Simulation summary

Task: estimate the MACE-MPA-0 (machine-learned potential) result for Pb2HfNbO6 (space group P4/mmm, no. 123) ([001] axis strained uniaxially by +0.5%).
Answer: volume 14.2 Å³ per atom

Task: estimate the DFT-PBEsol result for Sr2HfSnO6 (space group P4/mmm, no. 123).
Answer: calculated band gap 2.70 eV

Q: What does GLLB-SC give for Li2Co3TaO8 (space group R-3m, no. 166)?
A: The calculated smallest direct gap is 2.439 eV.

Q: What does DFT-PBE give for BaSrTi2O6 (space group P4/mmm, no. 123) ([001] axis strained uniaxially by +0.75%)?
A: The lowest optical phonon at the zone centre (negative if imaginary) is -215.4 cm⁻¹, the mean electronic relative permittivity is 6.552 and the long-wavelength refractive index (mean over directions) is 2.560.
Experiment gives Ba0.5Sr0.5TiO3 (alloy, Pm-3m) an electronic permittivity of 5.48 (298 K, square of refractive index, film deposited at 50% OMR, refractive index squared) and a refractive index of 2.37 (film, at 600 nm, 298 K).

Task: estimate the AM05 result for bcc Fe (space group Im-3m, no. 229).
Answer: elastic constant C12 180.3 GPa, elastic constant C44 126.4 GPa and largest spin moment on one atom 2.103 μB
Measurements on it find a C12 of 136 GPa (single crystal, 300 K), a C44 of 112 GPa (bcc, extrapolated to 0 K) and an ordered moment of 2.2 μB (for Fe, polarized neutron diffraction).

Q: What does DFT-PBEsol give for ZrPt3Si4 (space group Pm, no. 6) (+1.5% isotropic strain within the (001) plane)?
A: The density of states within about 0.2 eV of the Fermi level is 0.511 states/eV per atom, the energy relative to the unstrained cell is 2.949 meV/atom and the mean in-plane stress, positive in tension is 1.885 GPa.

Q: What does DFT-PBEsol give for antifluorite K2Se (-1.5% isotropic strain within the (001) plane)?
A: The calculated band gap is 2.12 eV.

Task: estimate the DFT-PBEsol result for Li2VNbO6 (space group R3, no. 146) (in the unit cell of Li2TaNbO6).
Answer: calculated smallest direct gap 2.666 eV

Q: What does DFT (LDA) give for InNaO (space group P4/mmm, no. 123) (+2.4% isotropic strain within the (001) plane)?
A: The density of states within about 0.2 eV of the Fermi level is 0.216 states/eV per atom, the mean Fermi velocity is 5.509 10⁵ m/s, the energy relative to the unstrained cell is 5.988 meV/atom and the mean in-plane stress, positive in tension is 2.350 GPa.

Task: estimate the MACE-MPA-0 (machine-learned potential) result for Au3CuSn4 (space group Pmma, no. 51).
Answer: volume 22.9 Å³ per atom

Q: What does DFT-r2SCAN give for SiO2 (space group Pna21, no. 33)?
A: The calculated smallest direct gap is 6.270 eV.
Experiment gives SiO2 (P42/mnm) an optical gap of 8.75 eV (single crystal, 290 K, optical absorption threshold).

Q: What does DFT-PBEsol give for Fe5Pt2Ni3 (space group P4/mmm, no. 123) (-0.5% isotropic strain within the (001) plane)?
A: The density of states within about 0.2 eV of the Fermi level is 0.708 states/eV per atom, the spin polarisation near the Fermi level is -45.77 %, the largest spin moment on one atom is 2.694 μB, the energy relative to the unstrained cell is 0.611 meV/atom and the mean in-plane stress, positive in tension is -1.629 GPa.

Task: estimate the PET-OMat-S+D3(BJ) (machine-learned potential) result for In3GaSe3S (space group P3m1, no. 156) (remark: without LO-TO splitting).
Answer: highest zone-center phonon frequency 277 cm⁻¹

Task: estimate the PBE+D3(BJ) result for Mo4S3Se5 (space group P3m1, no. 156).
Answer: volume 18.7 Å³ per atom

Task: estimate the DFT-PBE result for YIn2N3 (space group P-3m1, no. 164) (in the unit cell of YSc2N3).
Answer: mean distance to the nearest neighbour 2.323 Å and mean distance from the In site to its 6 nearest neighbours 2.321 Å

Task: estimate the DFT-PBEsol result for AlN.
Answer: calculated smallest direct gap 4.080 eV
As measured, AlN (P63mc) has a band gap of 6.2 eV (wurtzite, 300 K, direct).